Compound & Space group & System & experimental value & Method & Remark & Result \\
\hline
rock-salt LiCl & Fm-3m & neutral Cl vacancy, 32-atom cell, Li-rich & - & PBE+D3 & doubtful: it includes the strain energy of another functional's geometry & formation energy 1.01 eV \\
Na2PtO2 & Immm & neutral Na-on-Pt antisite, under -1.2% of biaxial strain in the (001) plane, 35-atom cell & - & DFT-PBE & - & calculated widest gap near the Fermi level 1.661 eV; calculated gap between filled and empty levels 0.000 eV \\
LiNbO3-type ZnSnO$_3$ & - & (11$\bar{2}$0)-oriented surface, 10.7 Å film & - & DFT-PBE & - & electron affinity 6.14 eV \\
CaZnC$_2$O$_6$ & R$\bar{3}$, No. 148 & B$_{\mathrm{C}}$ center, 1 in 8 & - & HSE03 & - & calculated widest gap near the Fermi level 5.085 eV; calculated gap between filled and empty levels 0.799 eV; net spin moment of the cell 1 μB; largest spin moment on one atom 0.203 μB \\
In$_4$NAs$_2$Sb & Pmm2, No. 25 & C$_{\mathrm{As}}$ center (site 1 of 2), 12.5% C & - & DFT (LDA) & - & density of states within about 0.4 eV of the Fermi level 0.183 states/eV per atom \\
bcc In & - & (110)-oriented surface, 10.8 Å film & In (I4/mmm): mean surface energy 0.63 J/m² (generally measured just below the melting point) & optB88-vdW & - & surface energy 0.43 J/m² \\
bcc Fe & Im$\bar{3}$m, No. 229 & - & volume 11.64 Å³/atom (10 K, diffraction) & DFT-PBE & - & volume 11.4 Å³ per atom \\
Sn$_2$Ge$_2$H & - & freestanding sheet, with Cl for the outermost H & - & r2SCAN+rVV10 & - & electron affinity 6.18 eV \\
PtNiTe2 & R3m & neutral Pt vacancy, under +1.5% of biaxial strain in the (0001) plane, 28-atom cell & - & rev-vdW-DF2 & - & density of states within about 0.4 eV of the Fermi level 0.545 states/eV per atom \\
CsMn2P2 & I4/mmm & (101) surface, 7.4 Å film & - & DFT-PBE & - & net magnetic moment 0.98 μB per atom \\
Si$_2$CGe & Pm, No. 6 & V$_{\mathrm{C}}^{0}$ center (site 1 of 3), 24-atom cell & - & DFT (LDA) & - & density of states within about 0.4 eV of the Fermi level 0.201 states/eV per atom \\
HfTiN$_2$ & P4/mmm, No. 123 & - & - & DFT-PBEsol & - & density of states within about 0.4 eV of the Fermi level 0.400 states/eV per atom \\
CoFe & Pm$\bar{3}$m, No. 221 & (110)-oriented surface, 3.9 Å film & - & DFT (LDA) & - & surface energy 2.75 J/m² \\
Ga6Se5S & - & As substituting for Se (site 5 of 5) in a sheet, 1 in 15 & - & HSE06@PBE & - & calculated widest gap near the Fermi level 1.667 eV; calculated gap between filled and empty levels 0.692 eV; net spin moment of the cell 1 μB; largest spin moment on one atom 0.185 μB \\
Sb$_2$SeTe$_2$ & - & freestanding sheet & - & DFT-PBEsol & doubtful & electron affinity 4.20 eV \\
ZrSn$_3$Se$_8$ & P$\bar{3}$m1, No. 164 & I$_{\mathrm{Se}}$ center (next to 3 Sn), 6.25% I & - & revTPSS & doubtful & net spin moment of the cell 0.000 μB; largest spin moment on one atom 0.000 μB \\